Calculated properties

With r2SCAN, from the Fermi surface, we obtain for In₃Se₄ in R3̄m, No. 166 a mean plasma energy ħω_p of 3.30 eV.
With Boltzmann equation in the hybrid HSE06, we obtain for La₂Pt₂O₇ in Fd3̄m, No. 227 a relative coherence contribution to the lattice thermal conductivity at 300 K (BTE, HSE06) of 3.78 %, a κL anisotropy (max/min) at 300 K from the HSE06 phonon BTE of 1.00, a HSE06-BTE phonon thermal conductivity at 300 K, minimised over all directions of 13.09 W m-1 K-1, a HSE06 mean relative line width of the phonon modes at 300 K from the Peierls-Boltzmann equation of 1.50 % and a directionally averaged HSE06 κL at 300 K of 13.09 W m-1 K-1.
With r2SCAN, we obtain for Sm₃GaS₆ in Cmc2₁, No. 36 an enthalpy of formation of -2.0 eV per atom.
Calculations on NaBa₂O in Cmme, No. 67 with r2SCAN yield a width of the transparency window above the lowest plasmon of 0.79 eV, a hyperbolic bandwidth of 0.00 eV, a C* of 20, a CIE L* of 74, a color coordinate a* of 5 and a yellowness (b*) of 19.
Calculations on RbIn₅S₈ in C2/m, No. 12 with r2SCAN's bands fitted to HSE06's (with spin-orbit coupling) yield an Eg used (HSE06+SOC) of 2.39 eV.
Calculations on HfSiO₄ in Cmmm, No. 65 with r2SCAN yield an atomic volume of 10 Å^3/atom. When HfSiO4 (I41/amd) is measured, the volume is 10.73 Å³/atom (diffraction).
With r2SCAN0, we obtain for Ba₂ZnO₃ in C2/c, No. 15 a net magnetic moment μ of 0.0 μ_B/atom.
Calculations on the (101) face of tetrarooseveltite (BiAsO₄) with r2SCAN+rVV10 yield a surface energy σ of 0.8 J/m^2.
With r2SCAN+D4, we obtain for rhombohedral Sb₂Te₃ a modulus of rigidity (G) of 19 GPa and an elastic modulus (E) of 46 GPa. When it is measured, the shear modulus is 18 GPa (polycrystal, 300 K, resonant ultrasound) and the Young's modulus is 45 GPa (polycrystal, 300 K, resonant ultrasound).
With r2SCAN, we obtain for CaFe₂O₄ in Cmcm, No. 63 a highest magnetic moment on any atom of 3.74 μ_B, a volume magnetization μ0M of 0.00 T and an energy gain of the FM state over the most stable alternative spin configuration of -171 meV per magnetic atom. Experimentally, CaFe2O4 (Pnma) has an ordered moment of 4 μB (for Fe, 4.2 K).
Calculations on Tl₃NbO₄ in P6₃, No. 173 with r2SCANh yield a calculated lowest direct bandgap of 4.09 eV, a calculated Eg (with SOC) of 3.57 eV, a volumetric mass density of 6.47 g/cm3 and a signed distance to the hull of all other phases (positive above) of 24 meV per atom.
Calculations on CaNiBN in P4/nmm, No. 129 with r2SCAN yield an atomic volume of 12 Å^3/atom.
With r2SCAN, we obtain for the (112̄1) face of ScNb₂B₆ in P6/mmm, No. 191 a work function Φ of 4.3 eV.
With r2SCAN+U with the gap of HSE06, with independent particles, we obtain for MoF₃ in R3̄c, No. 167 a thin-film extinction coefficient (k) at λ = 365 nm of 0.00 and a n (film, λ = 365 nm) of 1.72.
With r2SCAN+DMFT at 600 K with no U on the anions, we obtain for NiNb₂O₄(SeO₃)₂ in P1̄, No. 2 a DMFT absorption onset (α = 5 μm⁻¹) in the insulating state of 3.5 eV, an α_sol (200 nm film, DMFT) of 3 %, a DMFT absorption coefficient at 633 nm of 0.0 per μm, a reflectance at a wavelength of 633 nm from dynamical mean-field theory of 15 % and a calculated paramagnetic bandgap Eg in the dynamical mean-field theory optics calculation of 2.7 eV.
With r2SCAN, we obtain for ordered Ge₀.₂₅Si₀.₇₅ in I4̄2d, No. 122 an atomic volume of 21 Å^3/atom.